Simulation summary

Within PET-MAD-S 1.6 (machine-learned potential), rock salt BaTe is found to have a longitudinal speed of sound in a polycrystal of 3.284 km/s, a transverse speed of sound in a polycrystal of 1.908 km/s and an elastic Debye temperature of 178.9 K. The (100) facet of GaInAg₂Se₂Te₂ in C2 (t_film = 15.6 Å) was studied in PBEsol, where its ionization energy equals 5.35 eV. Within PET-OMat-S (machine-learned potential), a neutral Rh vacancy (site 2 of 4) in Ir3Rh5 in Pmm2 (32-atom cell, Rh-rich) is found to have a formation energy of 1.77 eV. The (112̄0) facet of silver zirconium chloride Ag₂ZrCl₆ in R3̄ (t_film = 9.9 Å) was studied in HSE06, where its computed smallest direct gap equals 3.885 eV. Within HSE06, the (100) surface of LaPdZnGa2 in I-4m2 (6.5 Å film) is found to have a computed band gap of 0.00 eV. Te substituting for S in BeCd3S4 in P-43m (1 in 16) was studied in PET-OMat-S (machine-learned potential), where its substitution energy equals 0.88 eV. Within mTASK, a free-standing 2D crystal of HfSSe in C2/m (1L) is found to have a hole mass (harmonic mean over directions) of 0.239 m_e. Within HSE06, InGa4P4As in Imm2 is found to have a computed widest gap near the Fermi level of 1.889 eV and a computed gap between filled and empty levels of 1.889 eV. When undoped CdRb2Se2O6 (R-3m) is measured, the band gap is 4.75 eV (powder, UV-vis diffuse reflectance). Within HSE06, a Sb-for-Se substitution in CdRb₂Se₂O₆ in R3̄m (sublattice concentration 1/6) is found to have a computed widest gap near the Fermi level of 2.824 eV, a computed gap between filled and empty levels of 1.976 eV, a net spin moment of the cell of 1 μB and a largest spin moment on one atom of 0.177 μB. Bi substituting for S (next to 1 Sb) in a sheet of SbS2 (1 in 20) was studied in MACE-MPA-0 (machine-learned potential), where its substitution energy equals 0.92 eV. Within HISS, the (311) surface of Sr2Rh in Fm-3m (10.9 Å film) (remark: doubtful: the cells may differ in a second way, such as a distortion that only some of them made, so their differences needn't come from the stated change) is found to have a density of states within about 0.2 eV of the Fermi level of 0.531 states/eV per atom. Within r²SCAN+D3(BJ), Ga₅InTeSe₅ in Cm is found to have a hole mass (harmonic mean over directions) of 0.293 m_e. A Ru-for-Ge substitution in scandium germanide Sc₅Ge₃ in P6₃/mcm (sublattice concentration 1/12) was studied in HSE06, where its substitution energy equals 1.31 eV. The (110) facet of intermetallic Hf₂MnIr in P4/mmm (t_film = 6.7 Å) was studied in HSE06 (remark: doubtful: it includes the strain energy of another functional's geometry), where its surface energy equals 1.47 J/m2. Within PBEsol, the (112̄0) facet of intermetallic NiCu₃ in R3̄m (t_film = 6.2 Å) is found to have a mean distance to the nearest neighbour of 2.414 Å, a distance between the film's outermost nuclei of 4.910 Å and a shortest distance between two atoms of 2.311 Å. A thin film exposing the (101) face of platinum silicide PtSi (roughly 8 Å in thickness, outermost Pt sites occupied by Pd) was studied in HSE06, where its work function equals 4.57 eV.